DFT-LDA predicts that As_Se (next to 4 Zn) in ordered Zn0.5Cd0.5Se (P3m1) (6.25% As substitution) has a computed largest energy gap near the Fermi level of 0.321 eV and a computed energy separation between the highest filled and lowest empty states of 0.000 eV. Experimentally, undoped Zn0.5Cd0.5Se (alloy, F-43m) has a band gap of 2.1 eV (experimental value quoted from Adachi's 2009 compilation). GGA-PBEsol predicts that Br2 Cl3 Cs3 I1 Rb3 (Cmm2) has a modulus of rigidity (Hill average) of 8.60 GPa, a Young's modulus E in the Hill approximation of 22.02 GPa, an ω_max(Γ) of the simulation cell of 119.5 cm-1 and an alloy formation enthalpy from the P4mm parent compounds CsRbClBr and CsRbClI of 4.651 meV/atom. GGA-PBE gives neutral Vac_N (site 4 of 6) in Al1 In2 N3 (Cm) (24-atom supercell, referenced to the pure elements) (remark: doubtful: it includes the strain energy of another functional's geometry) an E_form of 1.16 eV. GGA-PBEsol gives the γ-MoC(11-20) surface (film 5.8 angstroms in thickness) a work function of 4.31 eV. When MoC (phase not stated) is measured, the work function is 3.8 eV. GGA-PBEsol predicts that the FeB-type LaSi(010) surface (Pnma) (film 7.9 angstroms in thickness) has a ⟨dNN⟩ of 2.743 Å, a distance between the top and bottom atomic planes of the slab of 6.120 Å and a minimum interatomic distance of 2.371 Å. HSE06@PBE predicts that the rutile SnO2(110) surface (P42/mnm) (film 13.5 angstroms in thickness) has a computed Eg (direct) of 2.482 eV. Experimentally, bulk SnO2 (rutile, P42/mnm) has a band gap of 3.5 eV. GGA-PBE gives a (11-20)-oriented film of Au1 Pd1 Sn2 (around 8 Å in thickness) a work function of 4.41 eV. r2SCAN meta-GGA predicts that the ordered Ta0.8Nb0.2C(100) surface (C2/m) (film 18.3 angstroms in thickness) has an average DOS within approximately ±0.2 eV of the Fermi level of 0.275 states/eV per atom. GGA-PBEsol predicts that a (100)-oriented film of O2 W1 (approximately 10 Å thick, with S on the outermost O sites) has a computed band gap of 0.00 eV. HSE06 hybrid DFT gives the (10-10) surface of ScAlN2 (R-3m) (4.4 Å film) a computed band gap of 1.09 eV. MACE-MPA-0 (machine-learned potential) predicts that neutral S_i in Nb1 S2 Se2 Sn1 (P3m1) (24-atom supercell, referenced to the pure elements) (remark: doubtful: it includes the strain energy of another functional's geometry) has an E_form of 1.40 eV. GGA-PBEsol gives the (11-20) surface of TiMoN2 (P-6m2) (7.1 Å film) a surface energy σ of 2.94 J/m².